Calculated properties

Calculations on Ge1 O6 Si1 Sn1 [P2] with MACE-MPA-0 (machine-learned potential) yield an average volume per atom of 17.6 A^3/atom.
Calculations on Hf1 O4 Sn1 [R3̄m] with r2SCAN meta-GGA yield a theoretical minimum direct energy gap of 3.258 eV.
Calculations on Hf1 O6 Pb1 Ti2 [P4/mmm] with DFT (PBE) yield a magnetic moment per atom of 0.00 μ_B/atom.
When unstrained ThSi (B27, Pnma) is measured, the density is 9.03 g/cm³ (calculated from lattice constants, X-ray). Calculations on thorium monosilicide [P6₃/mmc] (under uniaxial strain of +1.5% in the [0001] direction) with DFT (PBEsol) yield a lattice parameter a of 5.017 angstrom, a cell parameter along the c axis of 6.035 angstrom, a density of 6.567 g cm⁻³, an avg. NN distance r_NN of 2.897 angstrom, a shortest bond length from Th to its first coordination sphere of 2.897 angstrom and a d_max from Th to its first coordination shell of 3.017 angstrom.
With DFT (PBE), we obtain for Co1 Cu1 Ir1 Ta1 [Pmmm] a formation enthalpy of -0.27 eV per atom.
With DFT (PBE), we obtain for Y2ScInN4 [C2/m] (+2% biaxial strain in the (100) plane) a d_max from N to its first coordination shell of 2.466 angstrom and a strain along the (100) plane normal of -1.006 %.
Measurements on unstrained BN (P63/mmc) find a volume of 9.04 Å³/atom (diffraction). Calculations on h-BN [P63/mmc] (+3% biaxial strain in the (0001) plane) with rev-vdW-DF2 yield an average volume per atom of 9.6 A^3/atom.
With PET-OMAD-S (machine-learned potential), we obtain for In2GaTe2Se [P3m1] (-4.5% biaxial strain in the (0001) plane, other dimensions held) a strain-induced change in total energy of 39.67 meV/atom and a mean biaxial stress (tension positive) of -6.017 GPa.
Calculations on GeSi2N4 [Cc] (-3% biaxial strain in the (001) plane) with DFT (PBEsol) (remark: doubtful) yield a hole effective mass (harmonic mean over directions) of 1.232 m_0.
With PET-MAD-S 1.6+D3(BJ) (machine-learned potential), we obtain for Si2N2O [Cmc21] (+1.2% uniaxial strain along [100]) a strain-induced change in total energy of 1.494 meV/atom and a uniaxial tensile stress (negative in compression) of 3.361 GPa.
With DFT (PBE), we obtain for C1 Mo1 N1 Nb1 [R3m] (P = 9 GPa) a DOS near E_F (about ±0.2 eV) of 0.383 states/eV per atom and an average v_F of 5.348 10⁵ m/s.
Calculations on Cd3 S2 Se1 [Cm] with Stillinger-Weber (force field) yield an average volume per atom of 25.8 A^3/atom.
Calculations on Hf1 Mn2 O9 Sr3 [P4/mmm] with r2SCAN meta-GGA (remark: not the ground state) yield a DOS near E_F (about ±0.4 eV) of 0.230 states/eV per atom, a spin polarization near E_F of 12.65 % and a highest spin moment of any atom of 2.812 μ_B.
Calculations on CuBaH3 [Pm-3m] with DFT (PBE) (remark: doubtful) yield a DOS near E_F (about ±0.2 eV) of 0.068 states/eV per atom.
Experiment gives ZnGeN2 (Pna21) a volume of 11.40 Å³/atom (diffraction). Calculations on zinc germanium nitride [P6̄m2] with DFT (PBE) yield an average volume per atom of 11.5 A^3/atom.
Calculations on In1 Mg1 Ru1 Zr1 [P4mm] (under uniaxial strain of +1.5% in the [110] direction) with DFT (PBEsol) yield a DOS near E_F (about ±0.2 eV) of 0.495 states/eV per atom, an average v_F of 4.240 10⁵ m/s, a strain-induced change in total energy of 1.570 meV/atom and a uniaxial tensile stress (negative in compression) of 1.893 GPa.
Calculations on NdTaO4 [P2/c] with DFT (PBEsol) yield a magnetic moment per atom of 0.50 μ_B/atom.
With MACE-MPA-0+D3(BJ) (machine-learned potential), we obtain for La1 O6 Pb2 Ta1 [R3̄] a Hill-averaged shear modulus G_H of 35.72 GPa, a polycrystalline Young's modulus (Hill) of 97.03 GPa, a C11 of 159.5 GPa, a C12 of 101.5 GPa, a C13 of 81.19 GPa and a C33 of 179.3 GPa.
Calculations on Ge1 I3 Tl1 [R3m] with DFT (PBEsol) yield a theoretical band gap of 0.42 eV.
As measured, La2CuO4 (Cmce) has a volume of 13.58 Å³/atom (diffraction). With DFT (PBEsol), we obtain for T′-phase lanthanum cuprate an average volume per atom of 14.0 A^3/atom.
Calculations on La1 O6 Sb1 Ti2 [Cm] with DFT (PBEsol) yield a DOS near E_F (about ±0.2 eV) of 0.130 states/eV per atom.
When K4 P2 Zn1 (R-3m) is measured, the volume is 34.53 Å³/atom (diffraction). Calculations on K4 P2 Zn1 [C222₁] with DFT-LDA yield an average volume per atom of 28.9 A^3/atom.
Measurements on SrTiO3 (Pm-3m) find a formation enthalpy of -1671 kJ/mol, or -3.463 eV/atom (298 K, Kubaschewski's thermochemical tables). With DFT (PBE), we obtain for SrTiO3 [R3m] a formation enthalpy of -3.12 eV per atom.
With DFT (PBEsol), we obtain for Cu2 N2 Zr1 [P3̄m1] (remark: doubtful) a DOS near E_F (about ±0.2 eV) of 0.025 states/eV per atom.